Computed values

Compound, Symmetry, System, Functional, V/N [Å^3/atom], expt.
Hf2 Nb1 O8 W1, Immm, -, MACE-MPA-0 (machine-learned potential), 13, -
hexagonal LaCl3, -, 4 GPa, r2SCAN, 24, -
Sb1 Sn1 V6, Pm-3, -2% (110) biaxial strain, PET-OMat-S (machine-learned potential), 15, -
cubic perovskite SrCoO3, -, -2.4% (001) biaxial strain, PET-OMat-S (machine-learned potential), 11, unstrained SrCoO3 (Pm-3m): volume = 11.23 Å³/atom (diffraction)